Formula & Space group & Case & Method & Remark & Result & expt. \\
\hline
cubic HfS$_{2}$(001) surface & Fd$\bar{3}$m & 10.2 Å film & HSE06 & - & calculated minimum direct band gap 1.695 eV & - \\
CdZnS2 & Pm & P substituting for S (site 4 of 8), 1 in 16 & PBEsol & - & a-axis length 6.836 Å; lattice parameter b 3.923 Å; cell length c 13.25 Å; average bond length at the dopant site (4 nearest neighbors) 2.442 Å; change in average atomic volume -0.115 % & - \\
tetragonal NiTa$_{2}$O$_{6}$ & P4$_{2}$/mnm & - & LDA & - & maximum spin magnetic moment on a single atom 1.521 μ_B & ordered moment = 1.93 μB (tri-rutile, for Ni, 2 K, neutron powder diffraction) \\
h-YInO$_{3}$ & - & In-site vanadium, 1 in 6 & PBEsol & - & substitution energy E$_{sub}$ -1.04 eV & - \\
tetragonal CaPt$_{2}$GeSi(100) surface & P4/nmm & 6.4 Å film & rev-vdW-DF2 & - & electronic density of states near the Fermi level (within about 0.2 eV) 0.571 states/eV per atom & - \\
monoclinic Pt$_{3}$TeS$_{2}$Se$_{3}$ & Cm & ultrathin sheet, 2 layers & LDA & doubtful & electron affinity 4.55 eV & - \\
tetragonal YSc$_{2}$N$_{3}$(100) surface & P4/nmm & 8.2 Å film & PBEsol & - & electron affinity 2.96 eV & - \\
tetragonal CaAg$_{2}$GaS$_{4}$ & I$\bar{4}$2m & - & LDA & - & electronic density of states near the Fermi level (within about 0.4 eV) 0.236 states/eV per atom & - \\
monoclinic In$_{3}$Se$_{2}$S$_{2}$(110) surface & C2/m & 11.1 Å film & PBEsol & - & calculated electronic band gap 0.00 eV & - \\
Y2SnC & P63/mmc & (11-20) surface, 3.6 Å film & HSE06 & doubtful & electron affinity 2.21 eV & - \\
trigonal Pb$_{2}$SnS$_{2}$Se & P$\bar{3}$m1 & Se-site Sb, 1 in 4 & vdW-DF2 & doubtful: it includes the strain energy of another functional's geometry & substitution energy E$_{sub}$ 2.20 eV & - \\
BaSr3Ir2O9 & P-3m1 & - & r2SCAN & - & magnetic moment 0.27 μ_B/atom & - \\
monoclinic Ag$_{2}$HgGeS$_{3}$Se(010) surface & Cm & 4.0 Å film & r2SCAN & - & specific surface energy 0.40 J/m2 & - \\
monoclinic Cs$_{2}$KInF$_{4}$ & Cm & - & r2SCAN & - & bulk modulus K 20 GPa & - \\
tetragonal CsKTe & P4/nmm & - & PBEsol & - & volume 45.4 A^3/atom & - \\
Sb8Se3 & C2/m & S substituting for Se (3-fold site), 1 in 9 & r2SCAN+rVV10 & - & electronic density of states near the Fermi level (within about 0.4 eV) 0.150 states/eV per atom & - \\
hexagonal Mn$_{2}$Ge & P6$_{3}$/mmc & Ge-site Sb, 1 in 12 & BEEF-vdW & - & electronic density of states near the Fermi level (within about 0.4 eV) 0.914 states/eV per atom; spin polarization ratio near the Fermi energy -12.10 %; net spin magnetisation per cell 50.79 μ_B; maximum spin magnetic moment on a single atom 2.404 μ_B & - \\
CaTi2InGa3 & Fmm2 & - & r2SCAN & - & volume 18.8 A^3/atom & - \\
trigonal Co$_{6}$PdNi(11$\bar{2}$0) surface & P3m1 & 6.3 Å film & HSEsol & doubtful: the cells may be in different spin or electronic states, so their differences needn't come from the stated change & electronic density of states near the Fermi level (within about 0.2 eV) 0.178 states/eV per atom; spin polarization ratio near the Fermi energy 12.75 %; maximum spin magnetic moment on a single atom 2.218 μ_B & - \\
Sc3Ni7P4 & C2/m & - & PBEsol & - & electronic density of states near the Fermi level (within about 0.4 eV) 0.603 states/eV per atom & - \\
orthorhombic BaPtZn$_{3}$ & Cmc2$_{1}$ & - & PBEsol & - & E$_{f}$ -0.38 eV/atom & - \\
Ni3AgCu4 & Pmm2 & - & r2SCAN+rVV10 & - & electronic density of states near the Fermi level (within about 0.4 eV) 0.791 states/eV per atom; spin polarization ratio near the Fermi energy -41.85 %; maximum spin magnetic moment on a single atom 0.493 μ_B & - \\
tetragonal Pt$_{8}$LiCu$_{23}$ & P4/mmm & - & r2SCAN & - & a-axis length 7.358 Å; cell length c 7.379 Å & - \\
tetragonal BaNi$_{2}$Ga$_{2}$(100) surface & I4/mmm & 4.2 Å film & r2SCAN & - & work function 2.53 eV & - \\